Computed values

Task: estimate the LDA result for a nanosheet of tin(II) oxide.
Answer: lowest optical phonon at the zone centre (negative if imaginary) 96.66 cm⁻¹

Task: estimate the PBE result for diniobium pentoxide in I4/mmm.
Answer: volume 19.3 Å³ per atom
When Nb2O5 (C2/c) is measured, the volume is 11.91 Å³/atom (diffraction).

Q: What does PBE+D3(BJ) give for Mo3TaS8 in P-6m2 (with the lattice vectors of Mo3VS8) (remark: doubtful)?
A: The density of states within about 0.4 eV of the Fermi level is 0.174 states/eV per atom.

Q: What does SevenNet-l3i5 (machine-learned potential) give for Al5GaWO12 in P1?
A: The volume is 9.5 Å³ per atom.

Q: What does MACE-MPA-0 (machine-learned potential) give for copper in Fm-3m?
A: The bulk modulus is 131 GPa.
Experiment gives Cu (Fm-3m) a bulk modulus of 137.8 GPa.

Task: estimate the LDA result for beta-Si3N4 in P63/m (remark: doubtful: it includes the strain energy of another functional's geometry).
Answer: energy relative to the P31c structure -2.31 meV/atom

Task: estimate the PBEsol result for Ga3AlSb4 in Pmm2 (+1.5% uniaxial strain along [010], other dimensions held).
Answer: energy relative to the unstrained cell 1.739 meV/atom and uniaxial stress, positive in tension 1.389 GPa

Q: What does HSE06@PBE give for NaMg4LaAs4 in P2/m?
A: The calculated band gap is 1.45 eV.

Q: What does PBE give for a nanosheet of In4Se3S (in-plane strain: +1%, biaxial)?
A: The mean distance to the nearest neighbour is 2.644 Å, the height between the outermost atoms is 5.384 Å, the shortest distance from Se to its first shell of neighbours is 2.681 Å and the longest distance from Se to its first shell of neighbours is 2.698 Å.

Q: What does r2SCAN+D4 give for InAlSe3 in Cm?
A: The mean electron effective mass is 0.36 electron masses.

Q: What does SevenNet-0+D3(BJ) (machine-learned potential) give for silicon(IV) oxide in P6322 (biaxial ε_∥ = +2.4%, (0001) plane)?
A: The lowest optical phonon at the zone centre (negative if imaginary) is -43.58 cm⁻¹.

Task: estimate the PBEsol result for TiTaAl4 in Amm2 (-2% [010] uniaxial strain).
Answer: lattice constant a 3.997 Å, lattice constant b 3.820 Å, lattice constant c 12.20 Å, density 6.004 g/cm³, mean distance to the nearest neighbour 2.697 Å and shortest distance from Ta to its first shell of neighbours 2.709 Å